First-principles data

r2SCAN predicts that InCuO (P2₁/m) has a mean atomic volume of 17.1 A^3/atom.
MACE-MPA-0 (machine-learned potential) predicts that ScFe₂Ga₄ (I4/mmm) (6 GPa) has a mean atomic volume of 14.0 A^3/atom.
rev-vdW-DF2 predicts that 1T-Nb2CS2 (P-3m1) (at 0.5 GPa) has a mean atomic volume of 15.8 A^3/atom. Measurements on Nb2CS2 (P-3m1) at ambient pressure find a volume of 15.82 Å³/atom (diffraction).
PET-OMat-S (machine-learned potential) gives ZnMoF6 (R-3) a mean atomic volume of 14.5 A^3/atom.
PBEsol gives CaSc₂FeO₆ (R-3) a mean atomic volume of 11.6 A^3/atom.
PBEsol predicts that silicon ditelluride (SiTe₂) (Pa-3) (-1.6% uniaxial strain parallel to [111]) has a mean atomic volume of 25.1 A^3/atom.
rVV10 predicts that VTeS (P2/m) (ferromagnetic (001) sheets with alternating magnetization) has a mean atomic volume of 21.9 A^3/atom.
LDA gives Zr6Ge2N (P-31m) a mean atomic volume of 19.4 A^3/atom.
MACE-MPA-0 (machine-learned potential) predicts that VCuCd2 (P4/mmm) has a mean atomic volume of 17.3 A^3/atom.
HSEsol predicts that PtAg₃Au₃In₅ (P3m1) has a mean atomic volume of 21.0 A^3/atom.
r2SCAN predicts that Ga4Al4AsPSb6 (Cm) has a mean atomic volume of 27.4 A^3/atom.
r2SCAN predicts that Co₂PdSe₄ (P-1) (ordered, space group C2/m) has a mean atomic volume of 17.7 A^3/atom.